Compound & Symmetry & Case & experimental value & Functional & Result \\
\hline
In$_{3}$Al$_{2}$As$_{3}$Sb$_{2}$ & R3m & +1.5% equibiaxial strain in (10$\bar{1}$0) & - & HSE12s+SOC & total energy per atom referenced to zero strain 4.582 meV/atom; mean in-plane stress (negative in compression) 1.668 GPa \\
MgCd$_{2}$S$_{2}$Te & Imm2 & - & - & DFT (LDA) & atomic volume 26.4 Å³/atom \\
HfTiN$_{2}$Br$_{2}$ & P2/m & - & - & DFT (LDA) & electron effective mass m* 1.30 mₑ \\
AgCuCdSnSe$_{3}$S & P1 & - & - & PET-OMat-S (machine-learned potential) & atomic volume 26.1 Å³/atom \\
Ta$_{2}$Al$_{3}$ & Fdd2 & - & - & DFT (r2SCAN) & density of states within about 0.2 eV of the Fermi energy 0.545 states/eV per atom \\
BaCaIr$_{2}$Ge$_{6}$ & Amm2 & pressure: 3 GPa & - & DFT (r2SCAN) & frequency of the lowest Γ-point optical mode (negative values denote imaginary frequencies) 80.14 cm-1 \\
barium hexafluorostannate & R-3m, No. 166 & uniaxially strained by -1% along [11-20] & - & DFT (PBEsol) & frequency of the lowest Γ-point optical mode (negative values denote imaginary frequencies) -44.76 cm-1; direction-averaged optical dielectric constant 2.437; orientationally averaged refractive index in the long-wavelength limit 1.561 \\
Ta2O5 & Cmmm & +1% biaxial strain in the (001) plane & unstrained Ta2O5 (Pmmm): volume 12.73 Å³/atom (diffraction) & DFT (r2SCAN) & atomic volume 14.0 Å³/atom \\
tetragonal SiS2 & I-42d & +2.25% uniaxial strain along [110] & unstrained SiS2 (I-42d): volume 21.34 Å³/atom (diffraction) & DFT (r2SCAN) & atomic volume 22.5 Å³/atom \\
LaSeAt & R$\bar{3}$m & - & - & rVV10 & Γ-point frequency of the computational cell's topmost phonon branch 171.7 cm-1 \\
GaAl$_{2}$P$_{2}$As & P3m1 & - & - & hybrid DFT (HSE06) & computed VBM–CBM gap 2.11 eV \\
Rb$_{2}$KTlI$_{4}$ & P2/m & - & - & DFT (PBEsol) & atomic volume 45.2 Å³/atom \\
ZrNb2WP4 & Pmm2 & on the lattice of TaNb2WP4 & - & DFT (PBEsol) & computed VBM–CBM gap 0.00 eV \\
ZrRhNiCu & Pmmm & uniaxial [001] strain of +4.5% & - & DFT (r2SCAN) & atomic volume 14.3 Å³/atom \\
Ga$_{2}$AlAs$_{3}$ & P31m & - & - & DFT (r2SCAN) & theoretical density 4.748 g/cm³; avg. NN distance r$_{NN}$ 2.453 angstrom; lattice constant a 6.925 angstrom; lattice parameter c 6.589 angstrom; average nearest-neighbor distance at the 4-coordinate As site 2.456 angstrom \\
AuCuCoSn & P3m1 & - & - & DFT (PBEsol) & enthalpy of formation 0.17 eV per atom \\